| Formula | Symmetry | System | Theory | Volume [Å³ per atom] | experimental value |
|---|---|---|---|---|---|
| GaBN₂ | Aem2 | - | r²SCAN+rVV10 | 10.6 | - |
| TaMoGeSi₃ | Amm2 | under biaxial strain of -0.75% in the (001) plane | DFT-PBEsol | 14.1 | - |
| BaSr2MgGe2O8 | P-3m1 | -1.5% biaxial strain in the (0001) plane | SevenNet-l3i5 (machine-learned potential) | 14.1 | - |
| Ta | Im-3m | - | DFT-PBE | 18.3 | volume 18.01 Å³/atom (diffraction) |
| VMoN₂ | P6̄m2 | under biaxial strain of -1% in the (0001) plane | DFT-PBE | 9.3 | - |
| ordered Cd₀.₅Hg₀.₅Se | P3m1 | under biaxial strain of -0.5% in the (0001) plane | DFT-PBE | 30.2 | - |
| trigonal Te | P3221 | - | PBE+D3(BJ) | 31.8 | volume 33.77 Å³/atom (diffraction) |
| ordered Ga₀.₅In₀.₅As₀.₅Sb₀.₅ | R3m | - | PET-OMat-S (machine-learned potential) | 30.2 | - |